DFT results

Calculations on Au2SO4 in Fddd with r2SCAN+rVV10 yield a calculated smallest direct gap of 1.525 eV.
Calculations on InAlPAs in R3m with SevenNet-0 (machine-learned potential) yield a volume of 24.9 Å³/atom.
Calculations on the (100) surface of ZrTiO₄ in I4̄m2 (slab thickness = 7.7 Å) with r²SCAN yield an electron affinity of 3.52 eV.
With PBE, we obtain for the (112̄0) surface of Ni₃Cu₃Al₂ in R3̄m (slab thickness = 10.2 Å) a work function of 4.80 eV.
Calculations on the V_In⁰ defect (site 2 of 2) in defect chalcopyrite ZnIn₂Te₄ (periodic cell with 35 atoms) with PBEsol yield a net spin moment of the cell of 1 μB and a largest spin moment on one atom of 0.185 μB.
With PBEsol, we obtain for the V_C⁰ defect (site 1 of 2) in Si₅C₃Ge₂ in C2 (30-atom host supercell, chemical potentials taken from the elemental phases) a formation energy of 2.15 eV.
Calculations on a sheet of SrPSe3 with PBEsol yield a mean distance to the nearest neighbour of 2.386 Å, a height between the outermost atoms of 3.431 Å, a lattice constant a of 6.860 Å and a mean distance from P to its 4 nearest neighbours of 2.214 Å.
Calculations on the Tl_Sn defect (next to 4 Ge) in SnGeSi in P3m1 (site fraction 1/8) with LDA yield a density of states within about 0.4 eV of the Fermi level of 0.146 states/eV per atom.
As measured, Na3Sb (hexagonal, P63/mmc) has a band gap of 1.1 eV (n-type photocathode). Calculations on the V_Na⁰ defect (11-fold site) in hexagonal Na₃Sb (periodic cell with 24 atoms) with r²SCAN yield a calculated widest gap near the Fermi level of 1.044 eV and a calculated gap between filled and empty levels of 0.000 eV.
Calculations on the (11-20) surface of TaNbC in P3m1 (6.2 Å film) with PBE yield a work function of 3.56 eV.
With r²SCAN, we obtain for the P_C defect in Si₃C₂Ge in Imm2 (25% P substitution) a lattice constant a of 3.496 Å, a lattice constant b of 10.35 Å, a lattice constant c of 4.824 Å, a mean distance from the doped site to its 4 nearest neighbours of 2.271 Å and a change in volume per atom of 10.81 %.
With r²SCAN, we obtain for YScTaNbO₈ in P2 an energy of mixing from YScTa2O8 and YScNb2O8 in the P2 structure of 0.986 meV/atom.
Calculations on Al3Ga3As4P2 in Cm with GFN1-xTB (tight binding) yield a bulk modulus of 64 GPa.
As measured, ZnSnAs2 (I-42d) has a volume of 25.04 Å³/atom (diffraction). With LDA, we obtain for ZnSnAs₂ in P3m1 a volume of 24.3 Å³/atom.
Calculations on the V_Nb⁰ defect in TiNb₂MoSi₈ in C222 (periodic cell with 24 atoms) with r²SCAN yield a density of states within about 0.4 eV of the Fermi level of 0.325 states/eV per atom.
Calculations on the Geᵢ⁰ defect in GeSi₉ in Cm (periodic cell with 30 atoms) with r²SCAN yield a largest shift of a host atom of 0.199 Å.